Compound, Symmetry, Case, Method, Remark, Result, experiment
TiS2, P-3m1, -, PBE+D3(BJ), -, "D_calc 3.451 g/cm^3; average nearest-neighbor distance ⟨d_NN⟩ 2.409 Å; lattice parameter a 3.357 Å; lattice parameter c 5.519 Å; ⟨d_NN⟩ (Ti site, 6-fold coordination) 2.409 Å", "density = 3.22 g/cm³ (approximate), a = 3.405, c = 5.687 Å (CdI2 type)"
Bi2Te3, -, "atomically thin sheet, +3% uniaxial strain along a shortest lattice vector", RPBE+D3, -, E_vac − E_CBM 4.42 eV, -
ilmenite-type MnSnO3, R-3, "-2.25% biaxial strain in the (0001) plane, other dimensions held", DFT (LDA), -, magnetic moment per atom 0.00 μ_B/atom, -
SnPt2Se6, P-3m1, +3% uniaxial strain along [0001], PBE+D3(BJ), -, "near-Fermi-level density of states (DOS, window half-width ≈ 0.2 eV) 0.148 states/eV per atom; total energy per atom referenced to zero strain 1.562 meV per atom; uniaxial normal stress (compression negative) 0.769 GPa", -
In3PAs2, I-4m2, "+3% biaxial strain in the (001) plane, other dimensions held", SevenNet-l3i5 (machine-learned potential), -, total energy per atom referenced to zero strain 16.64 meV per atom; direction-averaged in-plane stress σ_ip (positive for tension) 2.915 GPa, -
Cu2Br3, R-3c, -, DFT-PBE, -, "near-Fermi-level density of states (DOS, window half-width ≈ 0.2 eV) 0.645 states/eV per atom; spin polarization near E_F -98.73 %; maximum atom-resolved spin moment 0.290 μ_B", -
ordered Cd0.5Zn0.5O, R3m, on the lattice of MgZnO2, MACE-MPA-0 (machine-learned potential), without LO-TO splitting, ω_max(Γ) 653 cm⁻¹, -
Ba2PbGeF12, C2/m, -1.5% uniaxial strain along [010], PW91, -, hole effective mass m_h* harmonically averaged over directions 3.545 mₑ; total energy per atom referenced to zero strain 0.554 meV per atom; uniaxial normal stress (compression negative) -0.729 GPa, -
zinc-blende TiC, F-43m, -, DFT-PBEsol, -, volume per atom 12.9 A^3/atom, TiC (Fm-3m): volume = 10.13 Å³/atom (diffraction)
Ag2CoGeO4, P-3m1, +1% biaxial strain in the (10-10) plane, PBE+D3(BJ), -, lattice parameter c 14.70 Å; D_calc 6.543 g/cm^3; average nearest-neighbor distance ⟨d_NN⟩ 2.012 Å; shortest center-to-vertex distance in the Co coordination polyhedron 1.899 Å; first-shell Co bond distance (max.) 1.909 Å; relative change in the (10-10) interplanar spacing -0.392 %, -
Na2SiO3, Cmc21, "+2.4% biaxial strain in the (010) plane, other dimensions held", DFT-PBEsol, -, total energy per atom referenced to zero strain 6.001 meV per atom; direction-averaged in-plane stress σ_ip (positive for tension) 3.247 GPa, -
Pd2Ni2SiGe3, Pm, "+2% biaxial strain in the (001) plane, other dimensions held", MACE-MPA-0 (machine-learned potential), -, total energy per atom referenced to zero strain 9.494 meV per atom; direction-averaged in-plane stress σ_ip (positive for tension) 4.943 GPa, -
Be3Cu, C2/m, -2% biaxial strain in the (010) plane, DFT (LDA), -, volume per atom 8.3 A^3/atom, -
SrNdZnTaO6, F-43m, -, DFT-PBE, not the ground state, maximum atom-resolved spin moment 2.980 μ_B, -
Cd2Mg3Se3Te2, R3m, -, MACE-MPA-0 (machine-learned potential), -, bulk modulus B 40 GPa, -
ThLa, Pm-3m, -, DFT-r2SCAN, doubtful: the cell is unstable against strain in DFT, elastic tensor component C11 -3.49 GPa; elastic tensor component C12 60.35 GPa; elastic tensor component C44 18.66 GPa, -
Sr2SbVO6, P4/mmm, -, DFT-PBEsol, -, volume per atom 12.6 A^3/atom, -
ordered NiGa0.5Al0.5, Fm-3m, -, DFT (LDA), -, volume per atom 11.5 A^3/atom, -
NiAg2, I4/mmm, -, revPBE, -, calculated VBM–CBM gap 0.00 eV, -
cubic PbTiO3, Pm-3m, on the lattice of BaTiO3, PW91, -, Hill-averaged Poisson ratio 0.267; polycrystalline P-wave velocity 5.681 km/s; transverse wave speed c_T in a polycrystalline solid 3.205 km/s; Debye temperature derived from elastic moduli 451.1 K, "unstrained PbTiO3 (perovskite, P4mm): Poisson's ratio = 0.2 (ceramic, approximate); unstrained PbTiO3 (P4mm): Debye temperature = 337 K (polycrystal, calorimetric, specific heat)"
rhombohedral LaAlO3, -, +3% biaxial strain in the (0001) plane, PET-OMat-S+D3(BJ) (machine-learned potential), without LO-TO splitting, ω_max(Γ) 693 cm⁻¹, -
In4Al2N3P3, Cm, -, vdW-DF-cx, doubtful: it includes the strain energy of another functional's geometry, enthalpy of formation -0.27 eV/atom, -
Mg2HfSnO6, P4/mmm, -, DFT-PBEsol, -, "D_calc 5.643 g/cm^3; average nearest-neighbor distance ⟨d_NN⟩ 2.159 Å; lattice parameter a 4.033 Å; lattice parameter c 7.993 Å; ⟨d_NN⟩ (Mg site, 12-fold coordination) 2.843 Å", -
PtNiGeSi, Pm, +1.2% biaxial strain in the (001) plane, PET-MAD-S 1.6 (machine-learned potential), -, volume per atom 14.4 A^3/atom, -